DFT results

Within PW91, Sn$_{4}$GePb$_{3}$ (Pm) is found to have a calculated bandgap of 0.00 eV.
Within GGA-PBEsol, gamma-Zn$_{3}$P$_{2}$O$_{8}$ (+2% strain applied along the [010] axis) is found to have an atomic volume of 12.4 Å^3/atom. In experiments on unstrained Zn3P2O8 (C2/c), the volume is 12.80 Å³/atom (diffraction).